We ran MACE-MPA-0 (machine-learned potential) on Li2ScBiS4 [C2/m, No. 12] and found that its volume is 20 Å³/atom.

We ran PET-OMat-S (machine-learned potential) on FeO [Fm-3m, No. 225] (-1% isotropic strain within the (001) plane) and found that its volume is 11 Å³/atom. In experiments on unstrained FeO (Fm-3m), the volume is 10.12 Å³/atom (298 K, diffraction).